Calculated properties

NiPdSi in P4/nmm (pH: 1) was studied in a Pourbaix diagram (r2SCAN, with tabulated energies of ions and oxides), where its driving force to decompose in water at pH 1 and 0.7 V equals 2.35 eV per atom, its share of its atoms other than O and H that dissolve or leave as gas at pH 1 and 0.7 V equals 67 % and its volume of the solids with oxygen that it turns into at pH 1 and 0.7 V, over its own equals 0.0.